Computed values

Formula & Space group & System & Theory & Remark & Calculated band gap [eV] & observed \\
\hline
ordered MgBr0.5Cl1.5 & - & nanosheet & r2SCAN & - & 4.40 & - \\
SnPtS4 & C2/m & - & HSE06 & - & 1.28 & - \\
BiInTe3 & C2/m & sheet, 1 layer & PBE+D3(BJ) & - & 0.00 & - \\
ScAuGe(10-10) slab & P6_3mc & 7.5 Å film & PBEsol & - & 0.00 & - \\
CdHg4ZnSe3Te3 & Cm & - & PBEsol & - & 0.00 & - \\
LuNbSe6 & Pm & nanosheet, 2 layers & WC & - & 0.00 & - \\
ordered Mg0.5Cd0.5O & P4/mmm & - & PBE & - & 0.33 & - \\
InAlPSb & R3m & - & HSE06@PBE & - & 0.73 & - \\
tetragonal BTO & P4mm & - & PBE0 & - & 4.01 & band gap 3.3 eV (perovskite, approximate) \\
MgSn2O3 & P21/m & (010) surface, 8.0 Å film & PBE0@PBE & - & 3.05 & - \\
ordered Sn0.25Ge0.125Si0.625 & P1 & - & PBEsol & doubtful: the gap is so narrow that the bands may be crossed or inverted & 0.07 & - \\
ScVC2(11-20) slab & R-3m & 6.1 Å film & WC & - & 0.00 & - \\
YMnAs2 & P4/nmm & - & r2SCAN & - & 0.00 & - \\
Au2SnTe3 & Imm2 & - & PBE & - & 0.00 & - \\
Sb2Se2Te & R3m & nanosheet, 2 layers & rev-vdW-DF2 & - & 0.32 & - \\
ordered W0.5Mo0.5Se2 & Pmmn & - & LAK & - & 0.98 & W0.5Mo0.5Se2 (monolayer, P63/mmc): optical gap 1.57 eV (monolayer, 300 K, photoluminescence) \\